Calculated properties

rocksalt rubidium fluoride by HSEsol → theoretical least direct gap 7.80 eV; vs lab value: optical gap = 9.5 eV (lowest absorption peak)
scheelite-type BaMoO4 (I41/a), on the r2SCAN structure by QSGW → theoretical least direct gap 7.74 eV; vs lab value: optical gap = 4.3 eV (scheelite, powder, solid-state synthesis at 900 C, crystallite size 154 nm, UV-Vis absorption)
tetragonal KBH$_4$ (potassium tetrahydridoborate) (P4$_2$/nmc) by vdW-DF-cx → theoretical least direct gap 6.12 eV
orthorhombic SnGa$_2$GeS$_6$ (Fdd2) by r2SCAN+D4 → theoretical least direct gap 1.51 eV
Ba3Er2P4S16 (Pbcn) by HSE (remark: 4f levels left out) → theoretical least direct gap 3.49 eV
orthorhombic Cs$_2$CuCl$_4$ (caesium tetrachlorocuprate) (Pnma) by HSEsol → theoretical least direct gap 2.49 eV
orthorhombic SrZrO$_3$ (strontium zirconium trioxide) (Pnma), r2SCAN-optimized structure by CAM-B3LYP → theoretical least direct gap 8.60 eV
Rh2S3 (Pbcn), on the r2SCAN structure by PBE0 → theoretical least direct gap 1.81 eV; vs lab value: band gap = 0.8 eV (orthorhombic, thermal gap)
rock-salt RbCl (Fm-3m), on the r2SCAN+rVV10 structure by G0W0@r2SCAN, plus r2SCAN's shift by spin-orbit coupling → theoretical least direct gap 8.28 eV; vs lab value: band gap = 8.5 eV (rock salt, mostly low-temperature values)
rocksalt magnesium monoxide by B3LYP → theoretical least direct gap 6.91 eV; vs lab value: band gap = 7.7 eV (approximate)
K2SO4 (Pnma) by HSE06+D3 → theoretical least direct gap 7.56 eV
diamond (carbon) by PBE0 → theoretical least direct gap 7.76 eV; vs lab value: smallest direct gap = 7.3 eV (diamond)
orthorhombic SrBi$_2$Nb$_2$O$_9$ (strontium bismuth niobium oxide) (Cmc2$_1$), r2SCAN-optimized structure by HSE06 with spin-orbit coupling → theoretical least direct gap 3.67 eV; vs lab value: band gap = 3.43 eV (powder, UV-visible absorption edge)
tetragonal Ag$_2$KSbS$_4$ (I$\bar{4}$2m) by B3LYP → theoretical least direct gap 2.43 eV
monoclinic Hg$_3$Bi$_2$S$_2$Cl$_8$ (C2/m), at the r2SCAN+rVV10 geometry by r2SCANh → theoretical least direct gap 4.11 eV; vs lab value: band gap = 3.26 eV (optical measurement)
GdPdBi (F-43m) by PBE0 → theoretical least direct gap 0.96 eV; vs lab value: band gap = 0.07 eV (polycrystal, thermal activation of resistivity above room temperature)